r²SCAN+rVV10 run on Cs2HgP2Rb2 (space group R-3m, no. 166) finished: mean atomic volume = 41.4 A^3/atom
r2SCAN meta-GGA run on Am3EuO16V4 (space group P-4m2, no. 115) finished: mean atomic volume = 14.2 A^3/atom
r2SCAN meta-GGA run on Nb2RuV (space group P4/mmm, no. 123) finished: mean atomic volume = 15.6 A^3/atom
r2SCAN meta-GGA run on AgGa3Sr3 (space group C2/m, no. 12) finished: mean atomic volume = 28.6 A^3/atom
r2SCAN meta-GGA run on AuIrZr4 (space group P4/mmm, no. 123) finished: mean atomic volume = 20.3 A^3/atom
r2SCAN meta-GGA run on Ag2Mn2S6Ta (space group C2/m, no. 12) finished: mean atomic volume = 19.2 A^3/atom
r²SCAN+rVV10 run on Br6GePbTl2 (space group P21/c, no. 14) finished: mean atomic volume = 32.5 A^3/atom
r2SCAN meta-GGA run on AgCuTiSe3 (space group P21/m) finished: mean atomic volume = 21.1 A^3/atom
r²SCAN+U run on Mn2O9Sr3Zr (space group P-3m1, no. 164) finished: mean atomic volume = 11.9 A^3/atom
r2SCAN meta-GGA run on Ag3Ca2F8 (space group C2/m, no. 12) finished: mean atomic volume = 13.8 A^3/atom
r2SCAN meta-GGA run on Y3MgRhPt2Zn2 (space group Amm2) finished: mean atomic volume = 19.9 A^3/atom
r2SCAN meta-GGA run on rubidium hydrogen selenate (RbHSeO4) (space group P1, no. 1) finished: mean atomic volume = 16.1 A^3/atom; vs measured: volume = 16.14 Å³/atom (diffraction)
r2SCAN meta-GGA run on BaCaInZn (space group F-43m, no. 216) finished: mean atomic volume = 31.8 A^3/atom
r²SCAN+rVV10 run on molybdenum ditelluride (MoTe2) (space group C2/m, no. 12) finished: mean atomic volume = 26.2 A^3/atom; vs measured: MoTe2 (P63/mmc): volume = 24.96 Å³/atom (diffraction)
r2SCAN meta-GGA run on Au4GaSn2Sb (space group P2/m) finished: mean atomic volume = 22.1 A^3/atom
r²SCAN+rVV10 run on KRbSSe2Sn (space group P-1, no. 2) finished: mean atomic volume = 32.8 A^3/atom